DFT results

MACE-MPA-0 (machine-learned potential) gives hexagonal MoAu5 (space group P-62m, hexagonal) (ε_biax = +2% in the (0001) plane, all other strains zero) an energy relative to the unstrained cell of 12.49 meV/atom and a mean in-plane stress, positive in tension of 5.207 GPa.

HSE06+BSE predicts that orthorhombic monochlorogermane (space group Cmc21, orthorhombic) (under biaxial strain of +2% in the (001) plane) has a binding energy of the lowest direct exciton of 1.633 eV, an energy of the lowest bright exciton of 4.678 eV and a refractive index at 589 nm with excitons of 1.768.

DFT (LDA) gives tetragonal Nb5W (space group P4/mmm, tetragonal) a density of states within about 0.2 eV of the Fermi level of 1.226 states/eV per atom.

SevenNet-0 (machine-learned potential) predicts that trigonal Mg2Y3Sn (space group P-3m1, trigonal) (under biaxial strain of -2.4% in the (0001) plane) has an energy relative to the unstrained cell of 7.859 meV/atom and a mean in-plane stress, positive in tension of -1.989 GPa.

PBE0-1/3 gives CSe (space group Pnma) a theoretical band gap of 5.61 eV.

GAM gives LiGeBiTe3 (space group P3m1) (remark: without LO-TO splitting) a highest zone-center phonon frequency of 199 cm⁻¹.

When CuGaS2 (I-42d) is measured, the band gap is 2.53 eV (with an exciton binding energy of 29 meV added, extrapolated to 0 K, by photoluminescence, on a single crystal). PBE0 gives chalcopyrite CuGaS2 (space group I-42d) a theoretical smallest direct gap of 2.858 eV.

DFT (LDA) gives In3BN2Sb2 (space group Pm) (remark: doubtful: it includes the strain energy of another functional's geometry) a formation energy of -0.10 eV per atom.

DFT-PBEsol predicts that triclinic Na2Ba2UO2S4 (space group P-1, triclinic) (under biaxial strain of +1.5% in the (001) plane) has a static dielectric constant of 13.3.

vdW-DF3-opt2 predicts that a free-standing 2D crystal of GaB3N2P2 (uniaxial strain εyy = -2%, y in-plane and ⊥ shortest lattice vector) (remark: doubtful: the cell may not be fully relaxed) has an electron affinity of 3.78 eV.

DFT (LDA) predicts that CoMoAs2 (space group P63/mmc) has a formation energy of -0.29 eV per atom.

DFT-r2SCAN predicts that orthorhombic ditantalum pentoxide (space group Pbam, orthorhombic) (ε_[100] = +2%, uniaxial) has a longest distance from O to its first shell of neighbours of 2.049 Å.